Calculated properties

- TaPtS$_{3}$Se (space group P3m1): r²SCAN+D3(BJ) mass density 7.729 g/cm³, ⟨d$_{NN}$⟩ 2.459 Å, unit-cell parameter a 3.408 Å, c 11.77 Å, ⟨d$_{NN}$⟩ (Pt site, 6-fold coordination) 2.422 Å
- ordered GeS$_{1.25}$Se$_{0.75}$ (space group Pm): r²SCAN+D3(BJ) mass density 4.542 g/cm³, ⟨d$_{NN}$⟩ 2.432 Å, unit-cell parameter a 6.016 Å, unit-cell parameter b 3.483 Å, c 12.00 Å, interaxial angle β in the conventional cell 90.40 deg
- ordered Hf$_{0.5}$Zr$_{0.5}$Si (space group Amm2): r²SCAN mass density 7.847 g/cm³, ⟨d$_{NN}$⟩ 2.575 Å, unit-cell parameter a 3.736 Å, unit-cell parameter b 3.739 Å, c 9.872 Å, ⟨d$_{NN}$⟩ (Si site, 9-fold coordination) 2.697 Å
- M'-lutetium tantalate (space group P2/c): r²SCAN mass density 9.720 g/cm³, ⟨d$_{NN}$⟩ 1.972 Å, unit-cell parameter a 5.068 Å, unit-cell parameter b 5.422 Å, c 5.251 Å, interaxial angle β in the conventional cell 96.14 deg; vs experiment: a = 5.237, b = 5.424, c = 5.058 Å (M'-type fergusonite, P2/a, ceramic, P2/a setting, powder XRD, on the paper's own axes); LuTaO4 (phase not stated): density = 9.75 g/cm³
- P2O2S (space group P-3m1): r²SCAN mass density 2.656 g/cm³, ⟨d$_{NN}$⟩ 1.726 Å, unit-cell parameter a 4.517 Å, c 4.459 Å, ⟨d$_{NN}$⟩ (P site, 4-fold coordination) 2.449 Å
- Ti$_{3}$WC$_{2}$As$_{2}$ (space group P3m1): r²SCAN mass density 7.888 g/cm³, ⟨d$_{NN}$⟩ 2.274 Å, unit-cell parameter a 3.220 Å, c 11.76 Å, ⟨d$_{NN}$⟩ (W site, 3-fold coordination) 2.167 Å
- Re (space group Pm-3n): r²SCAN mass density 20.72 g/cm³, ⟨d$_{NN}$⟩ 2.535 Å, unit-cell parameter a 4.924 Å, avg. 1NN shell distance (Re site) 2.837 Å; vs experiment: Re (hcp, P63/mmc): density = 21.02 g/cm³ (293 K)
- NaKTe (space group P$\bar{6}$2m): PBEsol mass density 2.941 g/cm³, ⟨d$_{NN}$⟩ 3.382 Å, unit-cell parameter a 8.732 Å, c 4.866 Å, ⟨d$_{NN}$⟩ (K site, 12-fold coordination) 3.707 Å
- cadmium diphosphide (space group Pna2$_{1}$): r²SCAN mass density 4.134 g/cm³, ⟨d$_{NN}$⟩ 2.295 Å, unit-cell parameter a 9.937 Å, unit-cell parameter b 5.429 Å, c 5.193 Å, ⟨d$_{NN}$⟩ (Cd site, 4-fold coordination) 2.590 Å; vs experiment: density = 4.19 g/cm³ (α, single crystal, directly measured density), a = 9.9, b = 5.408, c = 5.171 Å (diffraction, on the paper's own axes)
- Na2CuAsTe4 (space group I-42m): r²SCAN mass density 4.304 g/cm³, ⟨d$_{NN}$⟩ 2.708 Å, unit-cell parameter a 6.018 Å, c 14.80 Å, ⟨d$_{NN}$⟩ (Te site, 2-fold coordination) 2.607 Å
- Pb2HfNbO6 (space group R3m, #160): r²SCAN mass density 9.345 g/cm³, ⟨d$_{NN}$⟩ 2.139 Å, unit-cell parameter a 5.797 Å, c 14.32 Å, ⟨d$_{NN}$⟩ (Hf site, 6-fold coordination) 2.088 Å
- ScIn$_{3}$Se$_{4}$Te$_{2}$ (space group Cm): r²SCAN+D3(BJ) mass density 5.450 g/cm³, ⟨d$_{NN}$⟩ 2.660 Å, unit-cell parameter a 19.94 Å, unit-cell parameter b 4.113 Å, c 7.175 Å, interaxial angle β in the conventional cell 95.96 deg